Computed values

We ran rMS-RPBEl on O substituting for N in WN [Pm-3m] (1 in 12) and found that its D(E) averaged from about 0.4 eV below to about 0.4 eV above EF is 0.288 states/eV per atom. When orthorhombic Zr5Zn2Sn [Fmmm] is calculated with OFR2, the D(E) averaged from about 0.4 eV below to about 0.4 eV above EF is 1.323 states/eV per atom. We ran r2SCAN meta-GGA on a neutral vacancy on the Pd sublattice (11-fold site) in hexagonal SrPd6Sb4 [P-6m2] (cell size N_atoms = 33) and found that its D(E) averaged from about 0.4 eV below to about 0.4 eV above EF is 0.449 states/eV per atom. We ran r²SCAN+rVV10 on orthorhombic YNiGa2 [Cmcm] and found that its D(E) averaged from about 0.4 eV below to about 0.4 eV above EF is 0.389 states/eV per atom. We ran OFR2 on N substituting for C in V3Al2C [P4132] (1 in 4) and found that its D(E) averaged from about 0.4 eV below to about 0.4 eV above EF is 0.523 states/eV per atom. When κ-Co3AlC is calculated with optB86b-vdW, the D(E) averaged from about 0.4 eV below to about 0.4 eV above EF is 0.743 states/eV per atom. When a Zn dopant on an In site (site 1 of 2) in tetragonal Pd12In3Sn [P4/mmm] (1/6 substitution) is calculated with SG4, the D(E) averaged from about 0.4 eV below to about 0.4 eV above EF is 0.744 states/eV per atom. When a Pt dopant on a Sn site in D019 Ti3Sn [P6_3/mmc] (16.7% Pt-doped) is calculated with WC (remark: doubtful: the average over energy may be far from the value at the Fermi level itself, and can even change the other way), the D(E) averaged from about 0.4 eV below to about 0.4 eV above EF is 1.274 states/eV per atom. When an In dopant on an Al site in L12 titanium trialuminide (1/24 substitution) is calculated with r2SCAN meta-GGA, the D(E) averaged from about 0.4 eV below to about 0.4 eV above EF is 0.522 states/eV per atom. When a neutral vacancy on the Cu sublattice (next to 8 Pt and 4 Ru) in tetragonal RuPt4Cu2Al [P4/mmm] (cell size N_atoms = 32) is calculated with r2SCAN meta-GGA, the D(E) averaged from about 0.4 eV below to about 0.4 eV above EF is 0.870 states/eV per atom. When a Nb dopant on a Ta site in hexagonal TaIrCo [P6_3/mmc] (16.7% Nb-doped) is calculated with GAM, the D(E) averaged from about 0.4 eV below to about 0.4 eV above EF is 0.721 states/eV per atom. When a Pb dopant on a Ge site in cubic SnCoGe [F-43m] (1/8 substitution) is calculated with r²SCAN+SOC, the D(E) averaged from about 0.4 eV below to about 0.4 eV above EF is 0.571 states/eV per atom. Experiment gives CoPt (P4/mmm) an ordered moment of 1.7 μB (for Co, on a powder). We ran DFT-LDA on L10 CoPt and found that its D(E) averaged from about 0.4 eV below to about 0.4 eV above EF is 1.306 states/eV per atom, its spin polarization near EF is -37.01 % and its largest on-site spin moment is 1.671 μ_B. We ran DFT (PBEsol) on As substituting for O (6-fold site) in T′-La2CuO4 [I4/mmm] (1 in 20) and found that its D(E) averaged from about 0.4 eV below to about 0.4 eV above EF is 0.188 states/eV per atom. When tetragonal ScMn4P2 [P4_2/mnm] is calculated with DFT-LDA, the D(E) averaged from about 0.4 eV below to about 0.4 eV above EF is 0.914 states/eV per atom. When a Ru dopant on a Co site in cubic Mn3Co [Pm-3m] (1/8 substitution) is calculated with DFT (PBEsol) (remark: doubtful), the D(E) averaged from about 0.4 eV below to about 0.4 eV above EF is 1.399 states/eV per atom. We ran r2SCAN meta-GGA on neutral antisite Ag on the Hf sublattice in cubic HfAg3S4 [P-43m] (cell size N_atoms = 32) and found that its D(E) averaged from about 0.4 eV below to about 0.4 eV above EF is 0.679 states/eV per atom. When tetragonal AgSn2 [I4/mmm] is calculated with r2SCAN meta-GGA, the D(E) averaged from about 0.4 eV below to about 0.4 eV above EF is 0.379 states/eV per atom. When monoclinic MnCuSn2S6 [Pm] is calculated with rMS-RPBEl, the D(E) averaged from about 0.4 eV below to about 0.4 eV above EF is 0.220 states/eV per atom, the spin polarization near EF is 25.48 % and the largest on-site spin moment is 4.096 μ_B. We ran HSE06 hybrid DFT on an Y dopant on a La site in tetragonal LaCo2BP [I4mm] (1/5 substitution) and found that its D(E) averaged from about 0.4 eV below to about 0.4 eV above EF is 0.338 states/eV per atom. When hexagonal TaW3N4 [P-6m2] is calculated with HSEsol, the D(E) averaged from about 0.4 eV below to about 0.4 eV above EF is 0.354 states/eV per atom. We ran HSE06 hybrid DFT on a neutral vacancy on the Pd sublattice (site 1 of 4) in triclinic HfZr2Pd4As4 [P1] (cell size N_atoms = 33) and found that its D(E) averaged from about 0.4 eV below to about 0.4 eV above EF is 0.137 states/eV per atom. When a Cd dopant on a Zn site in monoclinic Ca3Pt7Zn2 [C2/m] (1/6 substitution) is calculated with r²SCAN+D3(BJ)-ATM, the D(E) averaged from about 0.4 eV below to about 0.4 eV above EF is 0.475 states/eV per atom. We ran r2SCAN meta-GGA on tetragonal Hf2MoPd [P4/mmm] and found that its D(E) averaged from about 0.4 eV below to about 0.4 eV above EF is 0.641 states/eV per atom.